Computed values

## fcc Pd, (110) surface plane, 12.5 Å thick film
PBE results
mean distance to the nearest neighbour: 2.738 Å
distance between the film's outermost nuclei: 10.99 Å
shortest distance between two atoms: 2.712 Å

## MoReS2Te2 [Imm2]
r2SCAN results
density of states within about 0.4 eV of the Fermi level: 0.383 states/eV per atom

## monoclinic ZrHf$_{3}$Cu$_{2}$ [Cm]
PBEsol results
formation energy: -0.08 eV per atom

## L12 Pd$_{3}$Sc, Si-on-Pd substitution (SiPd), 1/24 substitution
PBEsol results
density of states within about 0.4 eV of the Fermi level: 0.294 states/eV per atom

## L12 NiPt3 [Pm-3m]
PBEsol results
lattice constant a: 3.825 Å

## 4H-SnS$_{2}$, atomically thin sheet, 1 ML
LDA results
calculated band gap: 1.40 eV
expt.: bulk SnS2 (4-layer polytype, P63mc): band gap = 2.22 eV (optical absorption)

## trigonal InGaAsSb [P3m1], neutral As vacancy defect (VAs) (next to 4 In), relative to the pure elements, supercell of 36 atoms
r2SCAN+rVV10 results
remark: doubtful: it includes the strain energy of another functional's geometry
formation energy: 2.95 eV

## TiMoS4 [P-6m2], Sc substituting for Ti, 1 in 4
r2SCAN+D3(BJ) results
density of states within about 0.4 eV of the Fermi level: 0.160 states/eV per atom

## moncheite (PtTe$_{2}$), Bi-on-Te substitution (BiTe), 1/18 substitution
LDA results
density of states within about 0.4 eV of the Fermi level: 0.368 states/eV per atom

## GeSiO4 [C2221]
PBEsol results
static dielectric constant: 4.9

## cubic Se [Pm-3m]
rev-vdW-DF2 results
volume: 22.9 Å³ per atom
expt.: Se (P21/c): volume = 28.47 Å³/atom (173 K, diffraction)

## trigonal Al$_{3}$Ga$_{5}$N$_{3}$Sb$_{5}$ [P3m1]
PBE results
density of states within about 0.4 eV of the Fermi level: 0.205 states/eV per atom

## rhombohedral ZnGaInO$_{4}$ [R3m], neutral O vacancy defect (VO) (next to 3 In and 1 Zn), 28-atom simulation cell
HSE06@PBE results
calculated widest gap near the Fermi level: 1.739 eV
calculated gap between filled and empty levels: 1.739 eV
expt.: undoped ZnGaInO4 (R-3m): band gap = 3.27 eV (powder, optical gap)

## zinc-blende AlAs, (110) surface plane, 4.1 Å thick film
PBE+D4 results
calculated band gap: 1.93 eV
expt.: bulk AlAs (F-43m): band gap = 2.16 eV

## MoSeTe [P3m1], sheet, 4 layers
rVV10 results
remark: doubtful
electron affinity: 5.19 eV

## orthorhombic VB$_{2}$ [Cmmm]
MACE-MPA-0 (machine-learned potential) results
volume: 7.8 Å³ per atom
expt.: VB2 (P6/mmm): volume = 7.82 Å³/atom (diffraction)

## tetragonal AlGa$_{2}$PAs$_{2}$ [I-4m2]
PBE results
hole mass (harmonic mean over directions): 0.179 m_e

## monoclinic Ti$_{2}$SiGe$_{3}$ [C2], (100) surface plane, 8.7 Å thick film
PBEsol results
remark: doubtful: it includes the strain energy of another functional's geometry
surface energy: 1.62 J/m²

## TaSeTe [P-6m2], Nb substituting for Ta (next to 6 Te), 1 in 8
rev-vdW-DF2 results
substitution energy: -0.42 eV

## wurtzite ZnSe [P6$_{3}$mc], (11-20) surface plane, 8.1 Å thick film
HSE06+D3(BJ) results
electron affinity: 3.26 eV
expt.: ZnSe (F-43m): electron affinity = 4.09 eV (300 K)

## normal spinel In$_{2}$MgO$_{4}$
r2SCAN results
bulk modulus: 148 GPa

## rhombohedral SnSb$_{2}$Te$_{4}$ [R-3m]
HSE03 results
calculated smallest direct gap: 0.308 eV

## rutile GeO2 [P42/mnm], (100) surface, 6.6 Å film
rSCAN results
remark: doubtful: it includes the strain energy of another functional's geometry
surface energy: 1.24 J/m²

## Nb3V [Pmma], (100) surface, 9.6 Å film
PBEsol results
mean distance to the nearest neighbour: 2.622 Å
distance between the film's outermost nuclei: 7.855 Å
shortest distance between two atoms: 2.410 Å